DFT results

CoNiS2 (No. 115), +1.5% axial strain in the [100] direction
functional: rVV10
net magnetic moment: 0.0 μB per atom

GaMnGe (No. 129), -2.4% isotropic strain within the (100) plane
functional: MS-PBEl
net magnetic moment: 0.7 μB per atom
expt.: unstrained GaMnGe (P4/nmm): saturation moment per atom 0.5533 μB (4.2 K, saturation magnetization)

Fe2Sr2OS2Cl2 (No. 139), +1% axial strain in the [001] direction
functional: r²SCAN+rVV10
net magnetic moment: 0.9 μB per atom

Ga2Pt3Mn (No. 164)
functional: HSE12
remark: not the ground state
net magnetic moment: 0.7 μB per atom

AuNi5 (No. 123)
functional: BLYP
net magnetic moment: 0.5 μB per atom

ReNbSeTe3 (No. 156)
functional: optB88-vdW
remark: doubtful: a missing or small moment may come from starting with too little spin, or none
net magnetic moment: 0.0 μB per atom

MnCdTe2 (P-4m2)
functional: DFT (r2SCAN)
net magnetic moment: 1.2 μB per atom

GaVF6 (No. 148), +2.25% biaxial strain parallel to (0001), zero out-of-plane strain
functional: PBEsol+U+SOC
net magnetic moment: 0.2 μB per atom

Al2Fe7 (No. 164), +2.4% isotropic strain within the (0001) plane
functional: r²SCAN+rVV10
net magnetic moment: 2.0 μB per atom

Co2TaMg (No. 123)
functional: DFT (PBEsol)
net magnetic moment: 0.1 μB per atom

TiVS4 (P2/m), on the lattice of HfVS4
functional: BEEF-vdW
remark: doubtful: it relaxed to a cell whose proportions differ from the given one's by over 8%
net magnetic moment: 0.2 μB per atom

Ir3Mn (No. 123), +1.5% isotropic strain within the (110) plane
functional: WC
remark: not the ground state
net magnetic moment: 0.0 μB per atom

CoPd8 (I4/mmm)
functional: vdW-DF2
net magnetic moment: 0.5 μB per atom

AlMn2V (No. 139)
functional: DFT (LDA)
remark: doubtful
net magnetic moment: 1.0 μB per atom
expt.: AlMn2V (L2_1 Heusler, Fm-3m): saturation moment per atom 0.5 μB

α-cobalt (No. 194)
functional: DFT (PBEsol)
net magnetic moment: 1.6 μB per atom
expt.: saturation moment per atom 1.7 μB (bulk)

In2MnSc3 (No. 123)
functional: PBEsol+SOC
remark: doubtful: the run may have ended in a false, metastable or unconverged electronic or spin state
net magnetic moment: 0.1 μB per atom

CoPd (P4/mmm)
functional: DFT (LDA)
remark: not the ground state
net magnetic moment: 0.0 μB per atom
expt.: CoPd (Fm-3m): saturation moment per atom 1.16 μB (extrapolated to 0 K and infinite field, magnetic induction)

LaNiO4 (P-1)
functional: optB88-vdW
net magnetic moment: 0.2 μB per atom

Fe3Ge (No. 225), +1.2% axial strain in the [111] direction
functional: BEEF-vdW
net magnetic moment: 1.5 μB per atom
expt.: unstrained Fe3Ge (Fm-3m): saturation moment per atom 1.323 μB (saturation magnetisation)

Ba2ErBiO6 (Fm-3m)
functional: DFT (PBEsol)
net magnetic moment: 0.3 μB per atom

FeMn2Si (No. 47)
functional: PBEsol+SOC
remark: doubtful
net magnetic moment: 0.5 μB per atom

L12 InNi3, +2% axial strain in the [110] direction
functional: DFT (r2SCAN)
net magnetic moment: 0.2 μB per atom

L21 AlCo2Nb
functional: rSCAN
net magnetic moment: 0.5 μB per atom
expt.: saturation moment per atom 0.3375 μB

VMgCaI6 (No. 149)
functional: r²SCANh
net magnetic moment: 0.3 μB per atom

MoVTe4 (P-6m2), -4.5% uniaxial strain along [1-100], other dimensions held
functional: rVV10
net magnetic moment: 0.2 μB per atom

CuAcF6 (No. 12)
functional: SCAN+rVV10
net magnetic moment: 0.0 μB per atom

cubic perovskite lanthanum orthoferrite
functional: TM
net magnetic moment: 0.5 μB per atom
expt.: LaFeO3 (orthorhombic perovskite, Pnma): saturation moment per atom 0.0088 μB (single crystal, in a saturating field, weak ferromagnetic moment of canted antiferromagnet)

Sr2CrNbO6 (C2/m), +3% uniaxial strain along [010]
functional: BEEF-vdW
remark: not the ground state
net magnetic moment: 0.3 μB per atom

FeAl (Pm-3m)
functional: DFT (r2SCAN)
net magnetic moment: 0.4 μB per atom

CsOsF6 (R-3), -3% uniaxial strain along [1-100]
functional: GAM
net magnetic moment: 0.4 μB per atom

ErInCu4 (F-43m), on the lattice of ErAuCu4
functional: hybrid DFT (HSE06)
net magnetic moment: 0.5 μB per atom

Ag3RhCu6 (Pm)
functional: DFT (LDA)
net magnetic moment: 0.0 μB per atom